When MgAl2O4 (Fd-3m) is measured, the volume is 9.42 Å³/atom (diffraction). CaFe2O4-type MgAl2O4 was studied in r2SCAN, where its volume per atom equals 9 Å^3/atom.
VPd3 (Pm-3m) was studied in Meep, on r2SCAN, where its ER of the wire-grid polarizer (WGP) at 365 nm equals 33.7 dB and its wire-grid transmittance T at λ = 365 nm equals 69 %.